{"compound": "tetragonal Nb5Mg3Ca", "space_group": "P4mm", "method": "DFT (r2SCAN)", "volume per atom [A^3/atom]": 21.8}
{"compound": "monoclinic Ru2N2F3", "space_group": "C2/c", "method": "r2SCAN+rVV10", "volume per atom [A^3/atom]": 11.0}
{"compound": "triclinic SnGaAgO2", "space_group": "P1", "method": "r2SCAN+rVV10", "volume per atom [A^3/atom]": 14.3}
{"compound": "hexagonal vanadium mononitride", "space_group": "P-62m", "experiment": "VN (Fm-3m): volume 8.79 Å³/atom (diffraction)", "method": "DFT (r2SCAN)", "volume per atom [A^3/atom]": 9.2}
{"compound": "orthorhombic Al2Sr2O5", "space_group": "Pbca", "method": "DFT (r2SCAN)", "volume per atom [A^3/atom]": 13.7}
{"compound": "monoclinic Mo2B2O9", "space_group": "P2_1/c", "method": "DFT (r2SCAN)", "volume per atom [A^3/atom]": 12.7}
{"compound": "orthorhombic SnBeN2", "space_group": "Pmc2_1", "method": "r2SCAN+rVV10", "volume per atom [A^3/atom]": 10.9}
{"compound": "monoclinic arsenic tritelluride", "space_group": "P2_1/c", "experiment": "As2Te3 (C2/m): volume 28.47 Å³/atom (diffraction)", "method": "r2SCAN+D4", "volume per atom [A^3/atom]": 31.4}
{"compound": "cubic Nb2ZnTe4", "space_group": "F-43m", "method": "r2SCAN+rVV10", "volume per atom [A^3/atom]": 27.2}
{"compound": "cubic FeCo2Si", "space_group": "Fm-3m", "method": "DFT (r2SCAN)", "volume per atom [A^3/atom]": 11.0}
{"compound": "hexagonal AuPtLa", "space_group": "P-62m", "method": "DFT (r2SCAN)", "volume per atom [A^3/atom]": 22.6}
{"compound": "As6F6", "space_group": "R-3m", "method": "r2SCAN+rVV10", "volume per atom [A^3/atom]": 20.1}
{"compound": "monoclinic ordered Cs1.5Rb0.5PbSn", "space_group": "C2", "method": "r2SCAN+rVV10", "volume per atom [A^3/atom]": 47.0}
{"compound": "Al4GeO8", "space_group": "Cmm2", "method": "hybrid DFT (HSE06)", "volume per atom [A^3/atom]": 9.2}
{"compound": "Cu2MnTiO6", "space_group": "P-3m1", "method": "r2SCAN+U", "volume per atom [A^3/atom]": 12.4}
{"compound": "B1 zinc(II) oxide", "experiment": "ZnO (P63mc): volume 11.80 Å³/atom (diffraction)", "method": "r2SCAN+U", "volume per atom [A^3/atom]": 9.7}
{"compound": "Cr2SnO5", "space_group": "C2/c", "method": "r2SCAN+U+rVV10", "volume per atom [A^3/atom]": 10.5}
{"compound": "monoclinic silicon pyrophosphate", "space_group": "C2/c", "system": "ISPIN = 1", "experiment": "SiP2O7 (P21/c): volume 11.01 Å³/atom (diffraction)", "method": "DFT (r2SCAN)", "volume per atom [A^3/atom]": 11.5}
{"compound": "Ca3IrO5", "space_group": "Pnma", "method": "DFT (r2SCAN)", "volume per atom [A^3/atom]": 14.1}
{"compound": "monoclinic NiYCaF7", "space_group": "P2_1/m", "method": "r2SCAN+U", "volume per atom [A^3/atom]": 13.1}
{"compound": "orthorhombic NiScAs", "space_group": "Pnma", "method": "r2SCAN+rVV10", "volume per atom [A^3/atom]": 15.0}
{"compound": "ScGa3N4", "space_group": "Pmc21", "method": "DFT (r2SCAN)", "volume per atom [A^3/atom]": 12.1}
{"compound": "monoclinic TaInTl2S5", "space_group": "P2_1", "method": "DFT (r2SCAN)", "volume per atom [A^3/atom]": 24.4}
{"compound": "monoclinic V2BaSb2", "space_group": "Pm", "method": "DFT (r2SCAN)", "volume per atom [A^3/atom]": 27.0}